Within r2SCAN meta-GGA, Co2Ni3Si10 (Immm) (-1% biaxial strain in the (001) plane) is found to have a computed band gap of 0.0 eV.
Within DFT (PBEsol), GaAlAsP₃ (P3m1) is found to have a density of 3.543 g cm⁻³, a mean NN distance of 2.351 Å, a lattice constant a of 4.105 Å, a c-axis lattice parameter of 8.499 Å and an average nearest-neighbor distance at the 4-coordinate As site of 2.364 Å.
Within BLYP, HgBiO₂ (P6₃/mmc) (at 1.5 gigapascals) is found to have a volume of 20 Å³ per atom.
Within HSE06 hybrid DFT, ScGaAlN₃ (P3m1) is found to have a computed band gap of 3.7 eV.
Within DFT-LDA, cinnabar-type mercury telluride is found to have a Debye temperature (elastic) of 150.1 K. As measured, HgTe (zincblende, F-43m) has a Debye temperature of 143 K (T → 0 limit, from elastic constants, ultrasonic pulse superposition).
RhCo₃O₆ (Pc) was studied in PBE+U, where its formation energy from the elements equals -1.2 eV per atom.
Within SevenNet-0 (machine-learned potential), Cs3CoBr5 (I4/mcm) (+2% biaxial strain in the (001) plane) is found to have a strain energy of 1.399 meV/atom and an average of the two in-plane principal stresses (tension taken as positive) of 0.245 GPa.
NiCu (Pm-3m) was studied in DFT (PBE) (remark: doubtful: it includes the strain energy of another functional's geometry), where its formation energy from the elements equals 0.1 eV per atom.
Within PBE+D3(BJ), BiSbSe3 (Cm) is found to have a formation energy from the elements of -0.3 eV per atom.
Within DFT (PBE), ordered GeS₁.₂₅Se₀.₇₅ (Cm) is found to have a formation energy from the elements of -0.2 eV per atom.
Within DFT-LDA, lithium gallate (P4/mmm) (uniaxial strain ε = +0.8% along [001]) is found to have a lowest ω_opt(Γ) (< 0 if imaginary) of 160.6 cm-1.
GaAl4 (I4/mmm) was studied in vdW-DF-cx (remark: doubtful), where its near-Fermi-level density of states (DOS, window half-width ≈ 0.2 eV) equals 0.397 states/eV per atom.
MgCdSnGeO₆ (R3) (ε_biax = +3% in the (0001) plane, all other strains zero) was studied in vdW-DF-cx, where its electron band mass equals 0.19 m_0.
Within MACE-MPA-0 (machine-learned potential), In4P3As (R-3m) (-0.8% biaxial strain in the (10-10) plane) is found to have a volume of 21 Å³ per atom.
CuAu-type In₀.₅Ga₀.₅P was studied in DFT (PBEsol), where its density equals 4.521 g cm⁻³, its mean NN distance equals 2.417 Å, its lattice constant a equals 3.989 Å, its c-axis lattice parameter equals 5.690 Å and its average nearest-neighbor distance at the 4-coordinate P site equals 2.452 Å.
MnFePt₆ (P4/mmm) was studied in WC, where its near-Fermi-level density of states (DOS, window half-width ≈ 0.2 eV) equals 0.827 states/eV per atom, its electron spin polarization in an energy window around E_F equals 4.41 % and its highest spin moment of any atom equals 3.737 μB.
CuPb₃Se₂Te₂ (Pm) was studied in r2SCAN meta-GGA, where its density equals 7.400 g cm⁻³, its mean NN distance equals 2.751 Å, its lattice constant a equals 4.714 Å, its unit-cell edge length b equals 4.416 Å, its c-axis lattice parameter equals 11.84 Å and its conventional unit-cell parameter β equals 90.48 degrees.
Within r2SCAN meta-GGA, cubic perovskite lead zirconate is found to have a volume of 14 Å³ per atom. Experimentally, PbZrO3 (Pbam) has a volume of 14.27 Å³/atom (100 K, diffraction).
Within r2SCAN meta-GGA, CsPbI3 (P4/mbm) is found to have a m_h* (harmonic average over directions) of 0.227 m_0.
YInO3 (R32) was studied in DFT (PBE), where its lowest ω_opt(Γ) (< 0 if imaginary) equals 127.5 cm-1.
Within r2SCAN meta-GGA, La₂GeSiO₇ (Cm) is found to have a formation energy from the elements of -3.1 eV per atom.
Within HSE06@PBE, an atomically thin sheet of SnPtSe₄ (strained +0.5% along both in-plane axes) is found to have an EA of 4.4 eV.
BaHgGeSe₄ (Ama2) ([001], [010] shear strain component = +5.4%) was studied in DFT (PBEsol), where its m_h* (harmonic average over directions) equals 0.756 m_0.
Within PET-OMAD-S (machine-learned potential), ordered Ga₀.₅Al₀.₅Sb (Pmc2₁) is found to have a bulk modulus B_0 of 49 GPa.
Li2YBiS4 (C2/m) was studied in DFT (PBEsol), where its volume equals 20 Å³ per atom.
Within MACE-MPA-0 (machine-learned potential), SnPbSi₂O₈ (Pm) is found to have a G_Hill of 98.42 GPa, an E_Hill of 252.0 GPa, a ν_H of 0.280, a polycrystalline longitudinal elastic wave velocity v_l of 6.997 km s⁻¹, a shear sound speed (polycrystalline) of 3.867 km s⁻¹ and a Debye temperature (elastic) of 581.7 K.
Within DFT (PBE), InGaAlAs₃ (P3m1) is found to have a volume of 26 Å³ per atom.
Hf₄N₄SO (Cm) was studied in SevenNet-0+D3(BJ) (machine-learned potential), where its lowest ω_opt(Γ) (< 0 if imaginary) equals 64.37 cm-1.
Within PET-MAD-S 1.6 (machine-learned potential), SnSi6C7 (R3m) is found to have a G_Hill of 153.7 GPa, an E_Hill of 365.7 GPa, an elastic tensor component C11 of 419.9 GPa, an elastic tensor component C12 of 104.4 GPa, an elastic tensor component C13 of 58.96 GPa and an elastic tensor component C33 of 484.9 GPa.
An atomically thin sheet of molybdenum diselenide was studied in Stillinger-Weber (force field) (remark: without LO-TO splitting), where its highest Γ-point phonon frequency equals 403 cm-1.
Within GFN1-xTB (tight binding), GeSi2 (I-4m2) (-0.5% biaxial strain in the (001) plane) (remark: without LO-TO splitting) is found to have a highest Γ-point phonon frequency of 437 cm-1.
Within GW (G0W0@PBE), InGaN2 (P3m1) is found to have a computed band gap of 0.8 eV. In the lab, In0.5Ga0.5N (alloy, wurtzite, P63mc) shows a band gap of 1.75 eV (film, 295 K, optical absorption).